ScRhGe (P-62m): theory against experiment

Lattice constant c. Calculations give 3.84 Å with r2SCAN meta-GGA. Experiment gives 3.794 Å.

Lattice constant a. Calculations give 6.663 Å with r2SCAN meta-GGA. In the lab it is 6.672 Å.